Computed values

wurtzite InSb, substitutional Pd on the In site, 25% Pd
functional: DFT (r2SCAN)
a: 4.572 angstrom
lattice constant c: 7.217 angstrom
average distance from the dopant site to its 4 nearest neighbors: 2.632 angstrom
lattice volume change on a per-atom basis: -7.303 %

AlInN₆Sc₄ in Pmm2, orthorhombic, substitutional Pb on the In site, 1 in 4
functional: DFT (r2SCAN)
a: 3.154 angstrom
cell parameter along the b axis: 4.516 angstrom
lattice constant c: 9.441 angstrom
average distance from the dopant site to its 6 nearest neighbors: 2.273 angstrom
lattice volume change on a per-atom basis: 0.758 %

AgBGeO4 in I-4, Be substituting for B, 1 in 4
functional: DFT (r2SCAN)
a: 4.867 angstrom
lattice constant c: 7.066 angstrom
average distance from the dopant site to its 4 nearest neighbors: 1.620 angstrom
lattice volume change on a per-atom basis: -0.115 %

chalcopyrite CdGeP2 in I-42d
functional: hybrid DFT (HSE06)
a: 5.765 angstrom
lattice constant c: 10.83 angstrom
experiment: a = 5.74, c = 10.776 Å (chalcopyrite, 298 K)

Ag₅Au in P-62m, hexagonal, substitutional Pd on the Ag site (next to 9 Ag and 3 Au), 1 in 30
functional: DFT (r2SCAN)
a: 5.000 angstrom
lattice constant c: 4.781 angstrom
average distance from the dopant site to its 12 nearest neighbors: 2.884 angstrom
lattice volume change on a per-atom basis: -0.462 %

SeTe₃W₂ in P-6m2, hexagonal
functional: r²SCAN+rVV10
a: 3.474 angstrom
lattice constant c: 27.94 angstrom

Ti2Ni3 in Cmcm, Pt substituting for Ni (next to 7 Ni and 5 Ti), 8.33% Pt
functional: DFT (r2SCAN)
a: 13.36 angstrom
cell parameter along the b axis: 4.466 angstrom
lattice constant c: 4.325 angstrom
average distance from the dopant site to its 12 nearest neighbors: 2.661 angstrom
lattice volume change on a per-atom basis: 2.281 %

GaF3 in Cmcm
functional: hybrid DFT (HSE06)
a: 7.247 angstrom
cell parameter along the b axis: 12.46 angstrom
lattice constant c: 7.388 angstrom

InNb₃ in P4/mmm, tetragonal
functional: DFT (r2SCAN)
a: 3.436 angstrom
lattice constant c: 6.390 angstrom
ρ: 8.665 g/cm^3
average nearest-neighbor distance: 2.873 angstrom
closest atom–atom distance: 2.836 angstrom

AsBa₃Sr in R-3m, rhombohedral, substitutional Rb on the Ba site, 1 in 21
functional: DFT (r2SCAN)
a: 9.295 angstrom
lattice constant c: 11.32 angstrom
average distance from the dopant site to its 2 nearest neighbors: 3.505 angstrom
lattice volume change on a per-atom basis: 0.421 %

S₂Th in Fm-3m, cubic
functional: hybrid DFT (HSE06)
a: 6.655 angstrom
ρ: 6.673 g/cm^3
average nearest-neighbor distance: 2.882 angstrom
closest atom–atom distance: 2.882 angstrom
experiment: S2Th (Pnma): density 7.3 g/cm³ (pycnometry)

scheelite-type O₄VY, substitutional Bi on the Y site, 25% Bi
functional: hybrid DFT (HSE06)
a: 5.039 angstrom
lattice constant c: 11.31 angstrom
average distance from the dopant site to its 8 nearest neighbors: 2.429 angstrom
lattice volume change on a per-atom basis: 1.930 %

Ba2LaAg6, (10-10) film, about 7 Å thick ({11-20} on the underlying hexagonal axes)
functional: DFT-PBEsol
a: 3.962 angstrom
cell parameter along the b axis: 8.315 angstrom
average nearest-neighbor distance: 2.892 angstrom
height difference Δz between the highest and lowest atoms: 4.625 angstrom

TaV₂W₃ in P4/mmm, tetragonal
functional: DFT (r2SCAN)
a: 3.123 angstrom
lattice constant c: 9.378 angstrom

CoHf₃ in Cmcm, orthorhombic, substitutional Rh on the Co site, 16.7% Rh
functional: DFT (r2SCAN)
a: 3.233 angstrom
cell parameter along the b axis: 10.86 angstrom
lattice constant c: 8.799 angstrom
average distance from the dopant site to its 6 nearest neighbors: 2.654 angstrom
lattice volume change on a per-atom basis: 0.976 %

orthorhombic GeMgN₂, substitutional Sc on the Ge site, 1 in 8
functional: DFT (r2SCAN)
a: 5.583 angstrom
cell parameter along the b axis: 6.647 angstrom
lattice constant c: 5.178 angstrom
average distance from the dopant site to its 4 nearest neighbors: 2.059 angstrom
lattice volume change on a per-atom basis: 2.345 %

α-NaO₃V
functional: DFT (r2SCAN)
a: 10.62 angstrom
cell parameter along the b axis: 9.419 angstrom
lattice constant c: 5.880 angstrom
experiment: a = 10.543, b = 9.458, c = 5.876 Å (powder XRD, on the paper's own axes)

CuLi₂O₂ in C2/m, monoclinic
functional: DFT (r2SCAN)
a: 6.314 angstrom
cell parameter along the b axis: 2.824 angstrom
lattice constant c: 5.254 angstrom

rosiaite (O₆PbSb₂)
functional: DFT (r2SCAN)
a: 5.318 angstrom
lattice constant c: 5.405 angstrom
ρ: 6.857 g/cm^3
average nearest-neighbor distance: 2.062 angstrom
mean bond length at the Sb site for 6-fold coordination: 1.998 angstrom
experiment: a = 5.3, c = 5.37 Å (O6PbSb2 type)

Cd5SSe4 in I-4
functional: hybrid DFT (HSE06)
a: 9.630 angstrom
lattice constant c: 6.092 angstrom
ρ: 5.349 g/cm^3
average nearest-neighbor distance: 2.607 angstrom
closest atom–atom distance: 2.559 angstrom

PdS₆Ta₂ in C2/m, monoclinic, substitutional Br on the S site (site 2 of 3), 1 in 18
functional: r²SCAN+D3(BJ)
a: 12.01 angstrom
cell parameter along the b axis: 3.284 angstrom
lattice constant c: 10.09 angstrom
average distance from the dopant site to its 3 nearest neighbors: 2.639 angstrom
lattice volume change on a per-atom basis: 1.984 %

HgSe₃TeZn₃ in Pm, monoclinic, substitutional S on the Se site (next to 1 Hg and 3 Zn), 16.7% S
functional: hybrid DFT (HSE06)
a: 7.220 angstrom
cell parameter along the b axis: 4.165 angstrom
lattice constant c: 7.249 angstrom
average distance from the dopant site to its 4 nearest neighbors: 2.467 angstrom
lattice volume change on a per-atom basis: -1.653 %

I₄InNaRb₂ in P2/m, monoclinic, substitutional Te on the I site (next to 2 In, 1 Na and 3 Rb), 1 in 16
functional: hybrid DFT (HSE06)
a: 8.707 angstrom
cell parameter along the b axis: 5.007 angstrom
lattice constant c: 8.673 angstrom
average distance from the dopant site to its 6 nearest neighbors: 3.444 angstrom
lattice volume change on a per-atom basis: -1.437 %

SSe₃Si₂ in Cm, monoclinic, substitutional Te on the Se site (site 1 of 3), 1 in 24
functional: HSE06+D3
a: 11.93 angstrom
cell parameter along the b axis: 5.778 angstrom
lattice constant c: 5.795 angstrom
average distance from the dopant site to its 2 nearest neighbors: 2.485 angstrom
lattice volume change on a per-atom basis: 1.023 %

IS₂SbSr in P2₁/m, monoclinic
functional: DFT-PBEsol
a: 7.327 angstrom
cell parameter along the b axis: 5.244 angstrom
lattice constant c: 8.796 angstrom
ρ: 4.092 g/cm^3
average nearest-neighbor distance: 2.695 angstrom
lattice angle β of the conventional cell: 106.0 deg

Br₄InOTa in P1, triclinic
functional: r²SCAN+rVV10
a: 3.853 angstrom
cell parameter along the b axis: 6.848 angstrom
lattice constant c: 7.696 angstrom

AgAuCaPd in I-4m2, tetragonal, substitutional Cu on the Au site, 1 in 8
functional: DFT (r2SCAN)
a: 4.219 angstrom
lattice constant c: 8.350 angstrom
average distance from the dopant site to its 12 nearest neighbors: 2.931 angstrom
lattice volume change on a per-atom basis: -0.694 %

FeGe₂RuSr in I-4m2, tetragonal
functional: DFT (r2SCAN)
a: 4.062 angstrom
lattice constant c: 11.36 angstrom
ρ: 6.905 g/cm^3
average nearest-neighbor distance: 2.608 angstrom
closest atom–atom distance: 2.454 angstrom

L12 FePd3 in Pm-3m, Na substituting for Pd, 1 in 24
functional: DFT-PBEsol
a: 3.834 angstrom
average distance from the dopant site to its 12 nearest neighbors: 2.742 angstrom
lattice volume change on a per-atom basis: 0.641 %

fcc Cu, Bi at a substitutional site, 1 in 27
functional: DFT (r2SCAN)
a: 3.640 angstrom
average distance from the dopant site to its 12 nearest neighbors: 2.668 angstrom
lattice volume change on a per-atom basis: 5.318 %

TiZn₆Zr₅ in Cmmm, orthorhombic
functional: DFT (r2SCAN)
a: 4.650 angstrom
cell parameter along the b axis: 13.95 angstrom
lattice constant c: 6.601 angstrom

HgSe₂Sn in R3m, rhombohedral
functional: r²SCAN+D3(BJ)
a: 4.172 angstrom
lattice constant c: 23.97 angstrom